First-principles data

At the DFT-r2SCAN level, wurtzite ZnSe (P6_3mc, #186) shows a ρ of 5.270 g/cm³, a mean nearest-neighbor separation of 2.453 angstrom, a lattice parameter along the a axis of 3.998 angstrom, a cell length c of 6.570 angstrom and a ⟨d⟩ from the Zn site to its 4 NNs of 2.454 angstrom. As measured, it has a density of 5.26 g/cm³ (wurtzite, 300 K) and a = 4.003, c = 6.54 Å (single crystal).

According to DFT-PBE, ScAg2Cd (Fm-3m, #225) has a ρ of 7.952 g/cm³, a mean nearest-neighbor separation of 2.936 angstrom, a lattice parameter along the a axis of 6.780 angstrom and a ⟨d⟩ from the Cd site to its 8 NNs of 2.936 angstrom.

According to DFT-PBEsol, ordered In0.8Al0.2P0.6As0.4 (R3m, #160) has a ρ of 4.763 g/cm³, a mean nearest-neighbor separation of 2.522 angstrom, a lattice parameter along the a axis of 4.153 angstrom, a cell length c of 51.04 angstrom and a ⟨d⟩ from the Al site to its 4 NNs of 2.475 angstrom.

At the DFT-PBEsol level, Zr2NbRu3Si3 (Amm2) shows a ρ of 8.039 g/cm³, a mean nearest-neighbor separation of 2.538 angstrom, a lattice parameter along the a axis of 3.678 angstrom, a b lattice parameter of 11.22 angstrom, a cell length c of 6.633 angstrom and a ⟨d⟩ from the Nb site to its 11 NNs of 2.833 angstrom.

According to DFT-PBEsol, Pt3PdFe3 (R3, #146) has a ρ of 14.90 g/cm³, a mean nearest-neighbor separation of 2.628 angstrom, a lattice parameter along the a axis of 7.076 angstrom, a cell length c of 6.623 angstrom and a ⟨d⟩ from the Pt site to its 12 NNs of 2.692 angstrom.

At the DFT-PBE level, K4BiAsO5 (Amm2, #38) shows a ρ of 3.468 g/cm³, a mean nearest-neighbor separation of 2.238 angstrom, a lattice parameter along the a axis of 6.392 angstrom, a b lattice parameter of 4.175 angstrom, a cell length c of 18.67 angstrom and a ⟨d⟩ from the As site to its 2 NNs of 1.751 angstrom.

At the DFT-PBEsol level, TaP (P6_3mc, #186) shows a ρ of 9.455 g/cm³, a mean nearest-neighbor separation of 2.403 angstrom, a lattice parameter along the a axis of 3.322 angstrom, a cell length c of 7.789 angstrom and a ⟨d⟩ from the P site to its 4 NNs of 2.423 angstrom. In experiments on TaP (tetragonal, I41md), the density is 11.15 g/cm³.

According to DFT-PBEsol, perovskite KMgF3 (Pm-3m) has a ρ of 3.143 g/cm³, a mean nearest-neighbor separation of 2.161 angstrom, a lattice parameter along the a axis of 3.992 angstrom and a ⟨d⟩ from the Mg site to its 6 NNs of 1.996 angstrom. Experimentally, KMgF3 (Pm-3m) has a density of 3.2 g/cm³ and a = 4.01 Å (perovskite, cubic or pseudocubic cell).

According to DFT-PBE, Rb2WCl6 (Fm-3m, #225) has a ρ of 3.528 g/cm³, a mean nearest-neighbor separation of 2.660 angstrom, a lattice parameter along the a axis of 10.22 angstrom and a ⟨d⟩ from the Rb site to its 12 NNs of 3.618 angstrom. When it is measured, a = 10.02 Å (synchrotron powder X-ray diffraction).

According to PBE+D3(BJ), HfPtSe4 (P2/m, #10) has a ρ of 8.509 g/cm³, a mean nearest-neighbor separation of 2.575 angstrom, a lattice parameter along the a axis of 5.887 angstrom, a b lattice parameter of 3.741 angstrom, a cell length c of 6.115 angstrom and a conventional unit cell angle β of 92.15 deg.

According to DFT-PBE, BiTaO4 (Pbcn, #60) has a ρ of 8.596 g/cm³, a mean nearest-neighbor separation of 2.019 angstrom, a lattice parameter along the a axis of 5.258 angstrom, a b lattice parameter of 12.78 angstrom, a cell length c of 5.219 angstrom and a ⟨d⟩ from the Ta site to its 4 NNs of 1.956 angstrom. Experiment gives BiTaO4 (phase not stated) a density of 9.149 g/cm³ (from XRD lattice parameters).

At the DFT-PBEsol level, GePbCSn (P3m1) shows a ρ of 7.425 g/cm³, a mean nearest-neighbor separation of 2.402 angstrom, a lattice parameter along the a axis of 3.572 angstrom, a cell length c of 24.92 angstrom and an average Pb-site bond length (first coordination sphere) of 2.251 angstrom.

According to DFT-PBE, rutile NiF2 (P42/mnm) has a ρ of 4.655 g/cm³, a mean nearest-neighbor separation of 2.024 angstrom, a lattice parameter along the a axis of 4.720 angstrom, a cell length c of 3.097 angstrom and a ⟨d⟩ from the Ni site to its 6 NNs of 2.028 angstrom. Measurements on NiF2 (P42/mnm) find a density of 4.7 g/cm³ (tetragonal) and a = 4.65, c = 3.083 Å (rutile).

According to DFT-PBE, CaZn3Se4 (Amm2, #38) has a ρ of 4.135 g/cm³, a mean nearest-neighbor separation of 2.517 angstrom, a lattice parameter along the a axis of 4.189 angstrom, a b lattice parameter of 10.10 angstrom, a cell length c of 10.48 angstrom and a ⟨d⟩ from the Se site to its 4 NNs of 2.587 angstrom.

According to DFT-r2SCAN, InGa3As4 (P3m1) has a ρ of 5.356 g/cm³, a mean nearest-neighbor separation of 2.478 angstrom, a lattice parameter along the a axis of 4.071 angstrom, a cell length c of 13.47 angstrom and a ⟨d⟩ from the As site to its 4 NNs of 2.505 angstrom.

According to DFT-PBE, ordered Cd0.5Zn0.5Al2O4 (F-43m, #216) has a ρ of 4.742 g/cm³, a mean nearest-neighbor separation of 1.958 angstrom, a lattice parameter along the a axis of 8.337 angstrom and a ⟨d⟩ from the Al site to its 6 NNs of 1.949 angstrom.

At the DFT-PBEsol level, La3Al (Pm-3m, #221) shows a ρ of 6.334 g/cm³, a mean nearest-neighbor separation of 3.452 angstrom, a lattice parameter along the a axis of 4.882 angstrom and a ⟨d⟩ from the Al site to its 12 NNs of 3.452 angstrom. As measured, La3Al (Pm-3m) has a density of 5.576 g/cm³ (cubic, X-ray density) and a = 5.049 Å (single crystal, 40 K, single-crystal X-ray diffraction).

According to DFT-PBE, CaLaRu2O6 (Fm-3m, #225) has a ρ of 6.423 g/cm³, a mean nearest-neighbor separation of 2.139 angstrom, a lattice parameter along the a axis of 7.902 angstrom and a ⟨d⟩ from the Ca site to its 12 NNs of 2.794 angstrom.

According to r2SCAN+D3(BJ), Sc2Bi2AsCl (P3m1, #156) has a ρ of 6.537 g/cm³, a mean nearest-neighbor separation of 2.871 angstrom, a lattice parameter along the a axis of 3.744 angstrom, a cell length c of 25.87 angstrom and an average Sc-site bond length (first coordination sphere) of 3.082 angstrom.

According to DFT-PBEsol, Hf2CrN3 (C2/m, #12) (C2/m-ordered) has a ρ of 12.02 g/cm³, a mean nearest-neighbor separation of 2.154 angstrom, a lattice parameter along the a axis of 5.399 angstrom, a b lattice parameter of 9.353 angstrom, a cell length c of 5.253 angstrom and a conventional unit cell angle β of 110.0 deg.

According to DFT-PBEsol, LuNi2B2Si (I4/mmm, #139) has a ρ of 7.697 g/cm³, a mean nearest-neighbor separation of 2.115 angstrom, a lattice parameter along the a axis of 3.888 angstrom, a cell length c of 9.761 angstrom and a ⟨d⟩ from the Si site to its 2 NNs of 1.982 angstrom.

According to DFT-PBEsol, BaCaRuO4 (I4mm, #107) has a ρ of 5.984 g/cm³, a mean nearest-neighbor separation of 2.116 angstrom, a lattice parameter along the a axis of 3.858 angstrom, a cell length c of 12.77 angstrom and an average Ba-site bond length (first coordination sphere) of 2.458 angstrom.

At the DFT-PBEsol level, InNbO4 (P-4m2, #115) shows a ρ of 6.744 g/cm³, a mean nearest-neighbor separation of 2.018 angstrom, a lattice parameter along the a axis of 3.504 angstrom, a cell length c of 5.450 angstrom and a ⟨d⟩ from the In site to its 4 NNs of 2.085 angstrom.

According to DFT-r2SCAN, CuPt-type PtAg has a ρ of 15.67 g/cm³, a mean nearest-neighbor separation of 2.797 angstrom, a lattice parameter along the a axis of 2.797 angstrom and a ⟨d⟩ from the Ag site to its 12 NNs of 2.832 angstrom.

At the DFT-r2SCAN level, Pb3V2O7 (I4/mmm, #139) shows a ρ of 9.117 g/cm³, a mean nearest-neighbor separation of 2.104 angstrom, a lattice parameter along the a axis of 3.828 angstrom, a cell length c of 20.77 angstrom and a ⟨d⟩ from the V site to its 6 NNs of 1.930 angstrom.

At the DFT-r2SCAN level, TiWO4 (I-4m2, #119) shows a ρ of 7.491 g/cm³, a mean nearest-neighbor separation of 1.952 angstrom, a lattice parameter along the a axis of 3.901 angstrom, a cell length c of 8.613 angstrom and a ⟨d⟩ from the Ti site to its 6 NNs of 2.002 angstrom.

At the DFT-PBEsol level, fluorite-type PtAl2 (Fm-3m, #225) shows a ρ of 8.034 g/cm³, a mean nearest-neighbor separation of 2.557 angstrom, a lattice parameter along the a axis of 5.905 angstrom and a ⟨d⟩ from the Al site to its 4 NNs of 2.557 angstrom. In the lab, it shows a density of 7.963 g/cm³ (X-ray) and a = 5.922 Å (cubic).

According to DFT-r2SCAN, Hf2ZrVO8 (Cmmm, #65) has a ρ of 7.316 g/cm³, a mean nearest-neighbor separation of 2.001 angstrom, a lattice parameter along the a axis of 6.687 angstrom, a b lattice parameter of 6.727 angstrom, a cell length c of 6.329 angstrom and a ⟨d⟩ from the V site to its 6 NNs of 1.964 angstrom.

At the DFT-PBEsol level, Ga3ScO6 (R3) (R3 order with 39% unlike pairs) shows a ρ of 5.702 g/cm³, a mean nearest-neighbor separation of 1.946 angstrom, a lattice parameter along the a axis of 5.086 angstrom and a cell length c of 27.31 angstrom.

At the PBE+D3(BJ) level, ZrSe2 (P-3m1) shows a ρ of 5.670 g/cm³, a mean nearest-neighbor separation of 2.686 angstrom, a lattice parameter along the a axis of 3.739 angstrom, a cell length c of 6.027 angstrom and a smallest separation between any zirconium atom and another atom of 2.686 angstrom. In experiments on it, the density is 5.48 g/cm³ (hexagonal) and a = 3.771, c = 6.128 Å (1T trigonal, powder X-ray diffraction refinement).

At the DFT-PBEsol level, Al5Co3 (Im-3m, #229) shows a ρ of 5.306 g/cm³, a mean nearest-neighbor separation of 2.511 angstrom, a lattice parameter along the a axis of 5.800 angstrom and a ⟨d⟩ from the Al site to its 8 NNs of 2.511 angstrom.

According to DFT-PBEsol, 3C-GeC has a ρ of 5.914 g/cm³, a mean nearest-neighbor separation of 1.976 angstrom, a lattice parameter along the a axis of 4.564 angstrom and a smallest separation between any germanium atom and another atom of 1.976 angstrom.